First-principles data

- CaCd2AsSb (P3m1): PBEsol (remark: without LO-TO splitting) maximum zone-center phonon frequency (no LO-TO splitting) 173 1/cm
- C4H5N3O2 (P1), at 8 GPa: rVV10 electron effective mass 1.95 m_0
- Tc3Si2Te6 (P-31c, #163): PBEsol (remark: doubtful: a missing or small moment may come from starting with too little spin, or none) ΔEf 0.07 eV/atom
- Mg2CdGeSe4 (Cm, #8): LDA average DOS within approximately ±0.2 eV of the Fermi level 0.054 states/eV per atom
- Cd2MgWO6 (P21/c): SevenNet-l3i5 (machine-learned potential) mean atomic volume 12.0 Å3/atom
- HfZr4Hg (P4/mmm, #123): PET-OMat-S (machine-learned potential) arithmetic mean of the Voigt and Reuss shear moduli 28.89 GPa, isotropic Young's modulus in the Voigt–Reuss–Hill (VRH) scheme 78.30 GPa, elastic constant C11 133.9 GPa, elastic constant C12 46.80 GPa, elastic constant C13 86.80 GPa, elastic constant C33 104.8 GPa
- Hg3Sn2S2Te3 (R3m, #160): MVS calculated band gap Eg 0.00 eV
- FeCo4Pt (P6/mmm), +1.5% shear strain between [0001] and [11-20]: r²SCAN (remark: doubtful: the average over energy may be far from the value at the Fermi level itself, and can even change the other way) average DOS within approximately ±0.2 eV of the Fermi level 0.717 states/eV per atom
- Sn4S7Te (P3m1): rVV10 (remark: doubtful: the cells may differ in a second way, such as a distortion that only some of them made, so their differences needn't come from the stated change) calculated band gap Eg 0.00 eV
- AuGaS2 (I-42d, #122): r²SCAN mean atomic volume 21.4 Å3/atom
- CsInBiH (P3m1, #156), +1% (0001) biaxial strain: r²SCAN median of the optical transition energies 2.277 eV, strain energy 0.998 meV atom⁻¹, mean in-plane normal stress in the tension-positive convention 0.531 GPa
- tetragonal spinel Zn2TiO4: N12 (remark: doubtful: it includes the strain energy of another functional's geometry) ΔEf -2.11 eV/atom; vs observed: formation enthalpy -1649.8 kJ/mol (tetragonal, 298 K)
- Pb2CdSnS4 (Pmm2): HSE06 calculated Eg^dir 0.163 eV
- ZrGeSi2O8 (P3, #143): optB88-vdW hole effective mass mh* harmonically averaged over directions 2.479 m_0
- Li10SiP2S12 (P42mc): mBEEF calculated band gap Eg 3.06 eV
- Co4Ga3Al (R-3m), at 6 GPa: r2SCAN-L average DOS within approximately ±0.2 eV of the Fermi level 0.594 states/eV per atom
- MgPtGa (P-6m2, #187): MACE-MPA-0 (machine-learned potential) mean atomic volume 16.7 Å3/atom
- TiRh2Al5 (Cm), +0.8% uniaxial strain along [001]: PET-MAD-S 1.6 (machine-learned potential) mean atomic volume 15.0 Å3/atom
- tetragonal SiS2 (I-42d, #122): HSE06 unit-cell edge length a 5.594 angstrom, unit-cell parameter c 8.667 angstrom, density ρ 2.258 g/cm³, mean NN distance 2.136 angstrom, min. S–1NN distance 2.136 angstrom, maximum distance from S to its first-shell neighbors 2.136 angstrom; vs observed: a = 5.42, c = 8.718 Å (X-ray diffraction); SiS2 (orthorhombic, Ibam): density 2.02 g/cm³
- Au2ScInS4 (P2221, #17): optPBE-vdW electron effective mass 1.12 m_0
- Al8PAs3Sb4 (C2, #5): optB88-vdW (remark: doubtful) electron effective mass 0.33 m_0
- Mg3Hg3Se4Te2 (P3m1): r2SCANh calculated band gap Eg 0.53 eV
- IrNi2AgO6 (R3): PBEsol (remark: doubtful) ΔEf -0.61 eV/atom
- Rb3CoH6 (Fm-3m): PBEsol lowest optical phonon frequency at Γ (imaginary shown as negative) 81.05 1/cm